Simulation summary

According to PBE+U, Rb2CrW5O18 (Cmmm) has a formation energy of -2.22 eV per atom.

According to r2SCAN+rVV10, the Fe-Pd-Cu-Al compound FePd₃Cu₃Al (P4̄m2, no. 115) has a net magnetic moment of 0.47 μB per atom.

Experimentally, ZrO2 (Fm-3m) at ambient pressure has a volume of 10.99 Å³/atom (diffraction). According to r2SCAN meta-GGA, cubic ZrO₂ (Fm3̄m, no. 225) (at 16 GPa) has a volume of 10.4 Å³ per atom.

At the DFT (PBEsol) level, hafnium titanium nitride (HfTi₂N₃) (P3̄m1, no. 164) (+0.8% biaxial strain in the (11-20) plane) shows a volume of 10.1 Å³ per atom.

According to PET-OMat-S (machine-learned potential), Lu₂SbBi (R3̄m, no. 166) has a bulk modulus of 55 GPa.

Experiment gives unstrained Se (hexagonal, P3121) a band gap of 1.77 eV. According to WC, Se (P3121) (-1% uniaxial strain along [0001]) has a calculated band gap of 0.48 eV.

At the PET-OMat-S (machine-learned potential) level, MgCd4Te5 (I-4m2) shows a lowest optical phonon at the zone centre (negative if imaginary) of 28.67 cm⁻¹.

According to DFT (PBE), ruthenium cobalt nickel silicide (Ru₂Co₂NiSi₁₀) (R3m, no. 160) (-0.75% uniaxial strain along [0001]) has a mean transverse strain of 0.233 %.

According to MACE-MPA-0+D3(BJ) (machine-learned potential), indium aluminum nitride (InAl₅N₆) (P31m, no. 157) has a formation energy of -1.29 eV per atom.

According to DFT (PBE), NbTa₂PO₁₀ (Pm, no. 6) has a mean distance from the P site to its 5 nearest neighbours of 1.738 Å.

According to DFT (PBEsol), the Au-In compound AuIn₄ (Ccce, no. 68) has a density of states within about 0.2 eV of the Fermi level of 0.377 states/eV per atom.

According to DFT (PBE), Ga3InO6 (Cm) has a mean distance from the In site to its 6 nearest neighbours of 2.178 Å.

According to DFT (PBEsol), SrBaP₄O₁₂ (P2/m, no. 10) (+1.5% shear strain between [100] and [010]) has a calculated band gap of 5.21 eV.

According to GFN1-xTB (tight binding), tantalum niobium tungsten selenide (TaNbW₂Se₈) (P6̄m2, no. 187) (-0.5% uniaxial strain along [11-20]) has a volume of 18.4 Å³ per atom.

At the PET-OMAD-S (machine-learned potential) level, InGa2P2Bi (P3m1) shows a bulk modulus of 57 GPa.

According to DFT (PBEsol), TiMoCSn (Pmm2) has a formation energy of 0.75 eV per atom.

According to DFT (PBEsol), In₅P₃As₂ (I4̄m2, no. 119) (remark: doubtful: it includes the strain energy of another functional's geometry) has a formation energy of -0.19 eV per atom.

According to PW91, CoPt2Ni3Si6 (P4mm) (-1% biaxial strain in the (001) plane) has a density of states within about 0.4 eV of the Fermi level of 0.272 states/eV per atom.

According to PBE+D3(BJ), NaH₄N₃C₃O₄ (P1̄, no. 2) (-2% uniaxial strain along [001]) has an energy relative to the unstrained cell of 1.068 meV/atom and a uniaxial stress, positive in tension of -1.656 GPa.

According to DFT (PBE), zirconium nickel silicide (Zr₃Ni₅Si₈) (Pmm2, no. 25) (at 2 GPa) has a volume of 13.9 Å³ per atom.

According to PET-OMAD-S (machine-learned potential), TaVN (P3m1) has a bulk modulus of 247 GPa.

At the DFT (PBE) level, YNaAsBr (R3m, no. 160) (-2% biaxial strain in the (0001) plane) shows a calculated smallest direct gap of 2.206 eV.

At the rev-vdW-DF2 level, InBN₂ (P6̄m2, no. 187) shows a formation energy of 1.10 eV per atom.

According to r2SCAN+rVV10, Sb₂STe₂ (R3m, no. 160) has a formation energy of -0.16 eV per atom.

According to r2SCAN+D3(BJ), SiBr4 (P21/c) (+1.5% uniaxial strain along [001], other dimensions held) has a mean distance to the nearest neighbour of 2.194 Å, a shortest distance from Si to its first shell of neighbours of 2.193 Å and a longest distance from Si to its first shell of neighbours of 2.196 Å.

According to DFT-LDA, GaInSSe (P6̄m2, no. 187) has a volume of 24.1 Å³ per atom.

According to DFT (PBE), iridium palladium nickel germanide (IrPd₂NiGe₂) (P4̄m2, no. 115) (+1.6% uniaxial strain along [001]) has a volume of 14.9 Å³ per atom.

At the DFT-LDA level, indium scandium zinc oxide (InScZnO₄) (R3m, no. 160) (-1% uniaxial strain along [11-20]) shows a lattice constant a of 3.377 Å, a lattice constant c of 26.15 Å, a density of 5.622 g/cm³, a mean distance to the nearest neighbour of 2.006 Å, a shortest distance from Sc to its first shell of neighbours of 1.941 Å and a longest distance from Sc to its first shell of neighbours of 2.115 Å.

In experiments on unstrained LaTe (Fm-3m), the volume is 33.11 Å³/atom (diffraction). At the WC level, B1 LaTe (-1.5% biaxial strain in the (110) plane) shows a volume of 32.5 Å³ per atom.

According to LAK, spinel Fe₂CdO₄ (Fd3̄m, no. 227) (remark: not the ground state) has a net magnetic moment of 1.43 μB per atom.

According to PET-OMAD-S (machine-learned potential), AlGaNP (R3m, no. 160) has a lowest optical phonon at the zone centre (negative if imaginary) of 118.9 cm⁻¹.

According to SevenNet-l3i5 (machine-learned potential), strontium aluminum zirconium oxide (SrAl₂ZrO₆) (R32, no. 155) has a formation energy of -2.97 eV per atom.